Simulation summary

rhombohedral AsGaSi2 [R3m] | r2SCAN meta-GGA | formation energy from the elements: -0.18 eV per atom
monoclinic O2Si [Cc] | r2SCAN+rVV10 (remark: without LO-TO splitting) | top zone-centre optical mode: 1255 cm^-1 [measured: O2Si (rutile (stishovite), P42/mnm): highest zone-centre phonon = 967 cm⁻¹ (Raman scattering)]
RbAuS [Cmcm] | DD-r2SCANH with spin-orbit coupling | calculated Eg: 3.56 eV
trigonal Cd3PSr2 [P-3m1] | r2SCAN meta-GGA | formation energy from the elements: -0.58 eV per atom
orthorhombic GaLiO4Ti [Imma] | r2SCAN, of the electrons alone | real part of the refractive index: 2.136 | birefringence δ: 0.205
orthorhombic C7Lu5Re2 [Cmmm] | PBEsol, quasi-harmonic to first order | mean linear CTE (300–1000 K, PBEsol): 7.0 ×10⁻⁶ K⁻¹ | orientationally averaged linear TEC α at T = 300 K (GGA-PBEsol): 6.1 ×10⁻⁶ K⁻¹ | mode-averaged Grüneisen parameter at 300 K calculated with the PBEsol functional: 1.32 | thermal pressure coefficient αK_T at 300 K (PBEsol): 3.21 MPa/K
tialite (Al2O5Ti) | r2SCAN+rVV10 | net magnetic moment μ: 0.00 μB/atom
orthorhombic Ge2S7Sr7Te2 [Pmn21] | r2SCAN meta-GGA | cell volume per atom: 27.7 Å3/atom
Ti5O9(OH)2 [C2] | r2SCAN meta-GGA | calculated smallest valence-to-conduction band separation at the same k-point: 2.62 eV
chalcopyrite As2MgSi [I-42d] | r2SCAN meta-GGA | net magnetic moment μ: 0.00 μB/atom
LaSn [Cmcm] | r2SCAN meta-GGA | density: 6.63 g/cc | ΔE vs. competing phases: -21 meV/atom | atomization energy per atom: 4.52 eV per atom | DOS(EF): 0.72 per eV per atom
tetragonal BeSi2Tc2 [I4/mmm] | DFT (PBEsol) | electron-phonon-coupling-weighted log-average phonon energy: 16.0 meV | London penetration depth λL in the clean limit: 63 nm | ξ0 (clean limit): 7 nm | superconducting gap variation over the Fermi surface: 65 % | λ⟨ω²⟩: 674 meV²